rhombohedral Co6Zn (space group R-3, #148) was studied in DFT-r2SCAN, where its average volume per atom equals 11.1 Å^3/atom.
tetragonal Np2Rh10As7 (space group I4/mmm, #139) was studied in DFT-PBE, where its average volume per atom equals 16.9 Å^3/atom.
Within r²SCAN+rVV10, tetragonal K2IF2 (space group I4/mmm, #139) is found to have an average volume per atom of 23.4 Å^3/atom.
Within DFT-r2SCAN, hexagonal YZnSi (space group P6_3/mmc, #194) is found to have an average volume per atom of 19.5 Å^3/atom.
In the lab, Sb2S3 (Pnma) shows a volume of 24.33 Å³/atom (225 K, diffraction). Within r²SCAN+rVV10, rhombohedral Sb2S3 (antimony trisulfide) (space group R-3m, #166) is found to have an average volume per atom of 24.4 Å^3/atom.
In experiments on Ni(SCN)2 (C2/m), the volume is 15.96 Å³/atom (2 K, diffraction). monoclinic Ni(SCN)2 (nickel thiocyanate) (space group C2/m, #12) was studied in r²SCAN+rVV10, where its average volume per atom equals 15.6 Å^3/atom.
orthorhombic ZrIn4 (space group Cmcm, #63) was studied in DFT-r2SCAN, where its average volume per atom equals 23.0 Å^3/atom.
Within DFT-r2SCAN, Zn2Mn3O8 (space group R-3m) is found to have an average volume per atom of 10.3 Å^3/atom.
MnPO4 (space group P21/c) was studied in r²SCAN+U+rVV10, where its average volume per atom equals 11.1 Å^3/atom.
Within r²SCAN+rVV10, CuMnSeI (space group P3m1) is found to have an average volume per atom of 25.4 Å^3/atom.
rhombohedral MgAg4Ga4 (space group R3c, #161) was studied in DFT-PBE, where its average volume per atom equals 18.4 Å^3/atom.
monoclinic RbOH·3H2O (space group Cm, #8) was studied in r²SCAN+rVV10, where its average volume per atom equals 9.0 Å^3/atom.